First-principles data

[rVV10] anatase TiO2 in I41/amd, #141: formation energy = -3.25 eV atom⁻¹; vs lab value: formation enthalpy -938.7 kJ/mol (298 K, NIST-JANAF thermochemical tables)
[BEEF-vdW] chalcopyrite AgInSe2 in I-42d, #122: formation energy = -0.42 eV atom⁻¹; vs lab value: formation enthalpy -241.8 kJ/mol